Within PBE0@PBE, GeSi3O8 (Pmmm) (-1.5% uniaxial strain along [001], other dimensions held) is found to have a calculated band gap of 6.96 eV.
Within SevenNet-0 (machine-learned potential), FeCu2GeS4 (No. 121) (uniaxially strained by -0.8% along [001]) (remark: not the ground state) is found to have a volume of 18.7 Å³ per atom. Experiment gives unstrained FeCu2GeS4 (I-42m) a volume of 18.63 Å³/atom (diffraction).
Within r²SCAN+rVV10, rock-salt LaN (Fm-3m) (-2.4% uniaxial strain along [001]) is found to have an energy relative to the unstrained cell of 6.735 meV/atom and a uniaxial stress, positive in tension of -4.754 GPa.
Within MACE-MPA-0 (machine-learned potential), Ir3LaGe2 (No. 191) (uniaxially strained by +3% along [1-100]) is found to have a volume of 18.2 Å³ per atom.
Nb2W2Si3Ge (No. 25) was studied in vdW-DF, where its energy of formation equals 0.00 eV per atom.
Within r²SCAN, In3Sb (No. 25) ((100)-plane biaxial strain: -3.6%) (remark: doubtful: it relaxed to a cell whose proportions differ from the given one's by over 8%) is found to have a calculated band gap of 0.00 eV.
ScB3N4 (P-6m2) was studied in rVV10, where its volume equals 11.4 Å³ per atom.
Within PBE+D3(BJ), W4S7Se (No. 8) is found to have an energy of formation of -0.90 eV per atom.
Mo2SSe3 (No. 156) was studied in PBE+D3(BJ), where its hole mass (harmonic mean over directions) equals 0.889 m_e.
Within PBE, CdSiNSb (No. 156) (uniaxially strained by +0.75% along [1-100]) is found to have a lowest optical phonon at the zone centre (negative if imaginary) of 66.04 cm⁻¹.
SnGe (No. 51) (+1.5% [100]/[010] shear strain) was studied in PBE (remark: without LO-TO splitting), where its top optical phonon equals 219 cm⁻¹.
ZrSiC2 (No. 186) was studied in PBEsol, where its hole mass (harmonic mean over directions) equals 0.743 m_e.